Calculations on a sheet of orthorhombic germanium monoselenide (3L) with HSE06@PBE yield a computed band gap of 1.40 eV. Experimentally, GeSe (Pnma) has a band gap of 1.26 eV (nanostructure, 4 layers, diffuse reflectance).
With HSE06@PBE, we obtain for the (11-20) surface of HgZnS2 [R3m] (5.9 Å film) a computed band gap of 2.53 eV.
With HSE06 hybrid DFT, we obtain for the (11-20) facet of ZnHgSe2 [P3m1, trigonal] (thickness t = 8.3 Å) a computed band gap of 2.12 eV.
With r2SCAN meta-GGA, we obtain for a (10-10) film of CrTiSb2 (roughly 14 Å in thickness, outermost Sb sites occupied by As) (remark: doubtful) a computed band gap of 0.00 eV.
Calculations on LaYAl2O6 [P4/mmm] with HSE06@PBE yield a computed band gap of 4.87 eV.
Calculations on the (001) facet of NaSb [P2_1/c, monoclinic] (thickness t = 5.5 Å) with HSE06@PBE yield a computed band gap of 1.69 eV. Experiment gives bulk NaSb (monoclinic, P21/c) a band gap of 0.8 eV (approximate).
With r2SCAN meta-GGA, we obtain for InAl3P2AsSb [Pm, monoclinic] a computed band gap of 1.08 eV.
With DFT (PBEsol), we obtain for GeSi3 [C2, monoclinic] a computed band gap of 0.00 eV.
With HSE06@PBE, we obtain for a sheet of 1T-hafnium disulphide (1 layer thick) a computed band gap of 2.12 eV. When bulk HfS2 (P-3m1) is measured, the band gap is 2.0 eV (indirect).
Calculations on a sheet of Sb2SeTe2 [R3m, rhombohedral] (1 layer thick) with HSE06@PBE yield a computed band gap of 1.18 eV. Experiment gives bulk Sb2SeTe2 (alloy, R-3m) a band gap of 0.24 eV (300 K, infrared transmission).
With DFT (PBEsol), we obtain for Sb4SeS2Te3 [Cm, monoclinic] a computed band gap of 0.00 eV.
Calculations on Ca6AuMg [C2/m] with DFT (PBEsol) yield a computed band gap of 0.00 eV.